Formula  Symmetry  Method  Result  experiment
FeCa$_2$P$_2$  Ibam  r²SCAN  formation enthalpy -1.04 eV atom⁻¹  -
trirutile-type manganese(II) antimonate  -  r2SCANh  calculated energy gap 0.68 eV  MnSb2O6 (P321): band gap = 1.78 eV (nanostructure, photoacoustic spectroscopy)